PbLaAlO4 (I4mm) / DFT (PBE) / electron effective mass: 0.56 m_e
CdHgZn2S4 (P3m1), P3m1-type order, 30% pairs of dissimilar atoms / Stillinger-Weber (force field) / elastic Debye temperature: 292.2 K
MgZnO2 (R-3m), +1.5% uniaxial strain along [0001] / r2SCAN+rVV10 / calculated smallest direct gap: 3.277 eV [experimental value: MgZnO2 (alloy, P63mc): band gap = 4.5 eV (film)]
HAuO2 (Pa-3) / DFT (PBEsol) / density of states within about 0.4 eV of the Fermi level: 0.335 states/eV per atom